## BaCN2 (barium cyanamide) (Pa-3, no. 205)
r2SCAN+rVV10 results
bulk modulus: 52 GPa
measured: BaCN2 (tetragonal, I4/mcm): bulk modulus = 69 GPa (powder, 300 K, high-pressure synchrotron X-ray diffraction in diamond anvil cell)